Computed values

formula, space group, case, method, remark, average volume per atom [Å³ per atom], lab value
TiRuCu, "I4mm, no. 107", -, r2SCAN+SOC, -, 13.8, -
Au3Al2, I4/mmm, -, PET-OMAD-S (machine-learned potential), -, 16.2, -
CsRbHCl, "R3m, no. 160", -, DFT (r2SCAN), -, 34.8, -
Ga2O3, P63/mmc, -, DFT (r2SCAN), -, 10.2, "Ga2O3 (C2/m): volume 10.44 Å³/atom (273 K, diffraction)"
BaMg2SeS2, "Immm, no. 71", uniaxial strain ∥ [001]: +1.5%, DFT-LDA, -, 23.1, -
MgIn2SnAs4, "I-42m, no. 121", -, MACE-MPA-0+D3(BJ) (machine-learned potential), -, 28.1, -
AlB3N4, "P-43m, no. 215", -, DFT (r2SCAN), -, 7.0, -
RhCu2Al4, R-3m, -, DFT (r2SCAN), -, 14.3, -
RbAg2AuS2, "C2/m, no. 12", -, optB88-vdW, doubtful: it relaxed to a cell whose proportions differ from the given one's by over 8%, 27.5, -
Pt3Ni2Au, P4/mmm, at 10 GPa, EAM (force field), -, 13.1, -
InGaSTe2, "Cc, no. 9", ε_biax = -1% in the (001) plane, DFT-LDA, -, 29.0, -
NbW3, "Immm, no. 71", -, DFT (r2SCAN), -, 16.3, -
KInTe2, "I-4m2, no. 119", -, DFT (PBEsol), -, 35.5, KInTe2 (I4/mcm): volume 33.53 Å³/atom (diffraction)
Zr3RhAl3Sn2, "P-62m, no. 189", -, DFT (r2SCAN), -, 19.4, -
barium zincate (BaZnO2), "P3121, no. 152", uniaxial strain ∥ [0001]: -1.2%, rigid-ion Morse (force field), -, 17.0, unstrained BaZnO2 (P3121): volume 16.84 Å³/atom (diffraction)
argutite (germania), -, uniaxial strain ∥ [001]: -2%, rigid-ion Morse (force field), -, 9.3, unstrained GeO2 (P42/mnm): volume 9.22 Å³/atom (diffraction)